DFT results

Calculations on InGa3Se3S (space group #156) (+1.5% shear strain between [11-20] and [0001]) with PBE0@PBE yield a theoretical smallest direct gap of 1.958 eV.
Calculations on SnSiO4 (space group #5) (+1.6% uniaxial strain along [010]) with DFT-PBEsol yield a strain energy of 0.339 meV per atom and an applied uniaxial stress (σ > 0 for tension) of 0.461 GPa.
With DFT-r2SCAN, we obtain for W2CGe (space group #194) a mean atomic volume of 13.4 A^3/atom.
Calculations on NaIn2 (space group #139) with MACE-MPA-0 (machine-learned potential) yield a min. optical phonon freq. at Γ (imag. as negative) of 56.61 cm-1.
Calculations on Ni3Zn3GaSb (space group #38) with DFT-PBEsol yield an E_form of -0.07 eV per atom.
Calculations on BaVP2O8 (space group #15) with DFT-r2SCAN yield a net spin moment of 0.08 μ_B/atom.
With PBE+D3(BJ), we obtain for InGaTe2 (space group #186) (remark: doubtful: the gap is so narrow that the bands may be crossed or inverted) a theoretical smallest direct gap of 0.159 eV.
With DFT-r2SCAN, we obtain for Ga4TeSeS2 (space group #38) an E_form of -0.43 eV per atom.
Calculations on LaIn2N3 (space group P-3m1) (on the lattice of LaSc2N3) with DFT-PBEsol yield a G_Hill of 82.19 GPa, an E_Hill of 218.2 GPa, a c11 of 322.9 GPa, a c12 of 158.9 GPa and a c13 of 143.1 GPa.
Calculations on RuIrAgCu (space group #156) with MACE-MPA-0 (machine-learned potential) (remark: without LO-TO splitting) yield an ω_max(Γ) of 196 cm-1.
Calculations on potassium hexafluororhodate(IV) (space group #164) with DFT-PBEsol yield a mean atomic volume of 14.6 A^3/atom.
Calculations on CsCl-type LiAg (space group #221) with WC yield a mean density of states in a window of roughly ±0.2 eV centred on EF of 0.290 states/eV per atom.
Calculations on Ti2Ga2SnGe (space group #99) with DFT (LDA) yield a mean density of states in a window of roughly ±0.2 eV centred on EF of 0.654 states/eV per atom.
With DFT-PBEsol, we obtain for BaCoSO (space group #63) (+1.5% uniaxial strain along [010]) (remark: doubtful) a spin polarization ratio near the Fermi energy of -48.43 %.
Calculations on Li2BiSbO6 (space group #146) with DFT-PBEsol yield a mean atomic volume of 11.0 A^3/atom.
With DFT-PBEsol, we obtain for Ca3Ag3PAs2 (space group #174) (remark: doubtful) a G_Hill of 44.11 GPa, an E_Hill of 110.1 GPa, a c11 of 127.0 GPa, a c12 of 40.56 GPa, a c13 of 48.22 GPa and a c33 of 129.5 GPa.
Calculations on aluminum antimonide (space group #71) with DFT-PBEsol yield a mean density of states in a window of roughly ±0.4 eV centred on EF of 0.357 states/eV per atom and a total energy with respect to the NaCl-type structure of 15.12 meV per atom.
With DFT-PBE, we obtain for MnFePdNi5 (space group #38) (-3.6% uniaxial strain along [010]) a first-shell Fe bond distance (max.) of 2.640 Å and a mean lateral strain ε_lat of 1.434 %.
Experimentally, BiOCl (P4/nmm) has a volume of 18.49 Å³/atom (293 K, diffraction). With DFT (LDA), we obtain for matlockite-type bismuth oxychloride a mean atomic volume of 17.7 A^3/atom.
Calculations on CoRuGeSi (space group #31) (on the lattice of CoNiGeSi) with DFT (LDA) yield a mean nearest-neighbor separation of 2.264 Å and an average of the 10 shortest interatomic distances from the Ru site of 2.496 Å.
Calculations on a sheet of TaO2 with DFT-PBE yield a mean density of states in a window of roughly ±0.2 eV centred on EF of 0.881 states/eV per atom.
Calculations on an atomically thin sheet of MoSeTe (-1.5% uniaxial strain along a shortest lattice vector) with PET-OMAD-S (machine-learned potential) yield a min. optical phonon freq. at Γ (imag. as negative) of 134.7 cm-1.
Calculations on BePr3PTe4 (space group #215) with DFT-PBEsol yield a net spin moment of 0.67 μ_B/atom.
With DFT-PBEsol, we obtain for InBPSb (space group R3m) (at 3 GPa) an effective mass of electrons of 0.30 m0.
Calculations on Zn3S2Te (space group #156) with DFT (LDA) yield a min. optical phonon freq. at Γ (imag. as negative) of 44.31 cm-1.
With DFT-PBEsol, we obtain for Zr3Ge3N8 (space group Imm2) a min. optical phonon freq. at Γ (imag. as negative) of 94.61 cm-1.
With DFT-PBE, we obtain for HfZr2N3 (space group #12) a density ρ of 9.327 g/cc and a mean nearest-neighbor separation of 2.272 Å.
Calculations on ZrTa4C5 (space group #166) (-3% biaxial strain in the (0001) plane) with DFT-PBE yield a unit-cell edge length a of 3.099 Å, a c lattice constant of 40.02 Å, a density ρ of 13.10 g/cc, a mean nearest-neighbor separation of 2.219 Å, a minimum distance from Zr to its nearest neighbors of 2.299 Å and a first-shell Zr bond distance (max.) of 2.299 Å.
Calculations on WNbO4 (space group #65) with CHGNet 0.3.0 (machine-learned potential) (remark: doubtful: it relaxed to a cell whose proportions differ from the given one's by over 8%) yield a min. optical phonon freq. at Γ (imag. as negative) of -86.59 cm-1.
With DFT-r2SCAN, we obtain for Au2CuInSn (space group #156) a mean atomic volume of 19.9 A^3/atom.
With DFT-PBEsol, we obtain for La2PdCuSb4 (space group #115) an E_form of -0.84 eV per atom.
Measurements on WTe2 (orthorhombic, Pmn21) find a density of 9.44 g/cm³. Calculations on 2H-tungsten ditelluride with rVV10 (remark: doubtful) yield a density ρ of 9.126 g/cc.